Formula & Symmetry & Case & experiment & Method & Remark & Electron work function [eV] \\
\hline
Bi$_{3}$Te$_{4}$ & R$\bar{3}$m, no. 166 & two-dimensional structure, 1 layer & - & r²SCAN+D4+SOC & - & 4.6 \\
In$_{4}$Ni$_{4}$Ca$_{3}$ & - & thin film exposing the (001) face, about 8 Å thick (on the ordered crystal's own axes) & - & HSE06 & doubtful: this k-mesh is coarse for a metal & 4.0 \\
simple hexagonal graphite (C) & - & two-dimensional structure, 2 layers & C (graphene, P63/mmc): work function 4.46 eV (monolayer, threshold X-PEEM) & LDA & - & 4.6 \\
Pd$_{6}$LaTe$_{2}$ & I4mm, no. 107 & (100) surface, 8.2 Å film & - & BEEF-vdW & - & 4.4 \\
AgNiO2 & C2/c & (001) surface, 9.9 Å film & - & r²SCAN & - & 5.0 \\
SnPtRuSc & I$\bar{4}$m2, no. 119 & (100) surface, 8.6 Å film & - & r²SCAN & - & 4.0 \\
V$_{2}$Ti$_{3}$ZrC$_{6}$ & C2/m, no. 12 & (110) surface, 8.7 Å film & - & r²SCAN+D3(BJ)-ATM+SOC & - & 3.9 \\
Nb$_{2}$Ta$_{4}$C$_{5}$ & C2/m, no. 12 & (110) surface, 4.5 Å film & - & r²SCAN+SOC & - & 3.6 \\
GaZnZr$_{4}$C$_{2}$ & P$\bar{6}$m2, no. 187 & (11$\bar{2}$0) surface, 8.2 Å film & - & HSE06 & - & 2.9 \\
CoPt2 & I41/amd & (110) surface, 4.0 Å film & - & PBEsol+SOC & - & 5.0 \\
VCsSSe$_{2}$ & P$\bar{1}$, no. 2 & (010) surface, 19.7 Å film & - & GGA-PBEsol & - & 3.3 \\
Al$_{5}$CoIr$_{4}$ & P4/mmm, no. 123 & (110) surface, 6.3 Å film & - & GGA-PBEsol & - & 5.1 \\